Calculated properties

CaC2-type barium peroxide, (001) in-plane biaxial strain of +1.2% / r²SCAN / computed E_gap: 2.68 eV
Al2PSb [P-4m2] / GW (G₀W₀@LDA) / computed E_gap: 1.03 eV
rocksalt lithium chloride [Fm-3m, cubic] / optB88-vdW / computed E_gap: 6.48 eV [observed: band gap 9.5 eV (approximate, exciton absorption not clearly separated, optical absorption)]
YSeH [P-6m2], +2.4% uniaxial strain along [11-20] / r²SCAN / computed E_gap: 1.94 eV
rock-salt BaTe [Fm-3m] / SCAN / computed E_gap: 1.97 eV
delta′-niobium nitride [P6_3/mmc, hexagonal], (0001) in-plane biaxial strain of +1% / r²SCAN / computed E_gap: 0.00 eV [observed: unstrained NbN (Fm-3m): band gap 0 eV (a metal, no gap)]
AlBAs2 [P-4m2], at 2 GPa / HSE06@PBE / computed E_gap: 1.28 eV
β-lithium antimonide, (001) in-plane biaxial strain of -0.8% / MS2 / computed E_gap: 0.89 eV [observed: unstrained Li3Sb (β, Fm-3m): band gap 1.25 eV]
zincblende aluminum arsenide, (111) in-plane biaxial strain of -0.8% / PBE+D3 / computed E_gap: 1.41 eV [observed: unstrained AlAs (F-43m): band gap 2.16 eV (298 K)]
mercuric fluoride [Fm-3m, cubic] / HSE06@PBE / computed E_gap: 2.97 eV
2H-LiNbS2, -1.5% uniaxial deformation along [0001] / HSE / computed E_gap: 1.14 eV
AgZnP [F-43m] / HSE03 / computed E_gap: 0.00 eV
BaBi3 [Pm-3m] / GGA-PBEsol / computed E_gap: 0.00 eV
B3 beryllium telluride / HSEsol / computed E_gap: 2.54 eV [observed: band gap 2.8 eV]
hexagonal LiO [P63/mmc], -3% biaxial strain in the (11-20) plane / HSE06@PBE / computed E_gap: 4.59 eV [observed: unstrained LiO (P63/mmc): optical gap 3.0 eV (powder, 295 K, UV/Vis diffuse reflectance)]
w-indium nitride, +1% strain along [0001], no Poisson relaxation / PBE+D4 / computed E_gap: 0.00 eV [observed: unstrained InN (P63mc): band gap 0.7 eV (300 K, direct)]
lime (calcium oxide), (001) in-plane biaxial strain of +2.4% / GW (G₀W₀@LDA) / computed E_gap: 6.04 eV [observed: unstrained CaO (Fm-3m): band gap 7.0 eV]
KYTe2 [R-3m, rhombohedral] / HSE / computed E_gap: 1.95 eV
ZrPdSn [F-43m] / B3PW91 / computed E_gap: 1.24 eV
ordered Sc0.5Al0.5N [R-3m, rhombohedral], +2.25% [0001]/[11-20] shear strain / GGA-PBEsol / computed E_gap: 0.65 eV
CdZnSeTe [R3m, rhombohedral] / HSE / computed E_gap: 0.84 eV
LaIn3 [Pm-3m], +4.5% uniaxial strain along [110], other dimensions held / revPBE / computed E_gap: 0.00 eV [observed: unstrained LaIn3 (Pm-3m): band gap 0 eV (a metal, no gap)]
AlBPSb [P3m1, trigonal], at a pressure of 6 GPa / GGA-PBEsol / computed E_gap: 0.52 eV
lithium hexafluorotantalate [R-3, rhombohedral] / GGA-PBE / computed E_gap: 6.21 eV